First-principles data

At the rev-vdW-DF2 level, alpha-GeS (+3% biaxial strain in the (100) plane, other dimensions held) shows an energy relative to the unstrained structure of 10.68 meV atom⁻¹ and an avg. in-plane stress (+ = tension) of 2.659 GPa.
At the DFT-LDA level, WSeO6 [#99] (on the lattice of WMoO6) shows an average distance from each atom to its closest neighbor of 1.781 Å and an avg. NN distance at the Se site (5 neighbors) of 1.803 Å.
At the GGA-PBEsol level, GePb2C2 [R3m] shows an electronic density of states near the Fermi level (within about 0.2 eV) of 0.199 states/eV per atom.
According to PW91, Ge2SSe [#11] (-1.6% uniaxial strain along [100]) has an effective mass of electrons of 0.24 m_0.
According to MACE-MPA-0 (machine-learned potential), InTe [#225] has a bulk modulus K of 36 GPa. In experiments on it, the bulk modulus is 69.7 GPa (6-coordinate).
According to GGA-PBE, AuCu3-type YSn3 has a bulk modulus K of 53 GPa.
At the r²SCAN level, Mn2P [#189] (no spin) (remark: doubtful: it includes the strain energy of another functional's geometry) shows a total energy relative to the ferromagnetically initialized calculation of 602.0 meV per Mn atom.
At the HSE06+D3(BJ)-ATM level, In2O3 [Pbcn] shows a theoretical smallest direct gap of 2.479 eV. Experiment gives In2O3 (cubic, Ia-3) a band gap of 2.8 eV (direct).
According to r²SCAN, CdZnS2 [#46] (-4.5% biaxial strain in the (100) plane, other dimensions held) has a theoretical smallest direct gap of 2.110 eV.
At the r2SCAN+D4 level, Bi2OSBr2 [#115] (remark: without LO-TO splitting) shows a maximum zone-center phonon frequency (no LO-TO splitting) of 359 cm⁻¹.
According to PET-OMat-S (machine-learned potential), HfVO4 [Pmn21] has a ΘD (elastic) of 393.6 K.
According to r2SCAN+rVV10, Sr2ZrSnO6 [#12] (remark: doubtful: it includes the strain energy of another functional's geometry) has a heat of formation of -3.17 eV/atom.
At the PBE+D3(BJ) level, TaMoS4 [#187] (-1.2% biaxial strain in the (0001) plane) shows an electronic density of states near the Fermi level (within about 0.2 eV) of 0.384 states/eV per atom, an energy relative to the unstrained structure of 4.877 meV atom⁻¹ and an avg. in-plane stress (+ = tension) of -3.433 GPa.
At the GGA-PBEsol level, AsGa2AlN4 [#115] shows a ρ of 5.108 g cm⁻³, an average distance from each atom to its closest neighbor of 1.959 Å, a lattice parameter a of 3.216 Å, a lattice constant c of 9.347 Å and an avg. NN distance at the N site (4 neighbors) of 1.991 Å.
According to GGA-PBEsol, Pb3HfTi2O9 [#25] has a theoretical energy gap of 2.01 eV.
At the PET-OMat-S (machine-learned potential) level, cubic ZrN shows a cell volume per atom of 12.1 A^3/atom. Measurements on ZrN (Fm-3m) find a volume of 11.99 Å³/atom (diffraction).
At the GW (G₀W₀@PBEsol) level, ScInGa2O6 [#164] (+2% biaxial strain in the (0001) plane) shows a theoretical energy gap of 3.41 eV.
According to PET-OMat-S (machine-learned potential), BaCaLuAsO6 [P42/mmc] (+1% biaxial strain in the (001) plane) has a cell volume per atom of 13.3 A^3/atom.
According to DFT-LDA, Fe2Co3Ni3 [#115] (-0.5% biaxial strain in the (001) plane) has a theoretical energy gap of 0.00 eV.
At the GGA-PBEsol level, Ti3TlC [Pm-3m] shows an electronic density of states near the Fermi level (within about 0.2 eV) of 0.806 states/eV per atom.
At the r2SCAN+D3(BJ) level, B2NP [P3m1] (at 2 GPa) shows a theoretical energy gap of 0.00 eV.
At the GGA-PBEsol level, CoZnO3 [#148] (-1% uniaxial strain along [0001]) shows a cell volume per atom of 9.3 A^3/atom.
According to MACE-MPA-0+D3(BJ) (machine-learned potential), YErV2O8 [#82] has a bulk modulus K of 146 GPa.
According to LAK, TiAl3 [#25] has an electronic density of states near the Fermi level (within about 0.2 eV) of 0.598 states/eV per atom and a mean Fermi speed of 4.939 10⁵ m/s.